[PBE+D3] Li2B4O7 [I4_1cd]: shear modulus of a randomly oriented polycrystal = 43.6 GPa, E (polycrystalline average) = 95.0 GPa, ν_iso = 0.0884, C11 = 126 GPa, C12 = -4.3 GPa, C13 = 22.3 GPa [lab value: C11 = 130.9 GPa (tetragonal), C12 = 3.57 GPa (tetragonal (4mm), single crystal), C13 = 30 GPa (single crystal)]
[vdW-DF2] wurtzite ZnO: shear modulus of a randomly oriented polycrystal = 42.9 GPa, E (polycrystalline average) = 115 GPa, ν_iso = 0.335, C11 = 176 GPa, C12 = 92.3 GPa, C13 = 77.7 GPa [lab value: shear modulus = 45.6 GPa (ceramic, pore-free), Young's modulus = 122 GPa (single crystal), Poisson's ratio = 0.353 (wurtzite, single crystal, average computed from measured stiffnesses), C11 = 210 GPa (single crystal), C12 = 121.1 GPa (single crystal), C13 = 104.6 GPa (single crystal)]
[r2SCANh] rhombohedral LaAlO3 [R-3c]: shear modulus of a randomly oriented polycrystal = 113 GPa, E (polycrystalline average) = 286 GPa, ν_iso = 0.268, C11 = 363 GPa, C12 = 142 GPa, C13 = 106 GPa [lab value: C11 = 337 GPa (Brillouin scattering and ultrasound), C12 = 151 GPa (Brillouin scattering and ultrasound), C13 = 93 GPa (Brillouin scattering and ultrasound)]
[rVV10] bismuthinite (Bi2S3): shear modulus of a randomly oriented polycrystal = 16.5 GPa, E (polycrystalline average) = 43.0 GPa, ν_iso = 0.306, C11 = 45.7 GPa, C12 = 24.9 GPa, C13 = 22.3 GPa [lab value: Young's modulus = 41.5 GPa]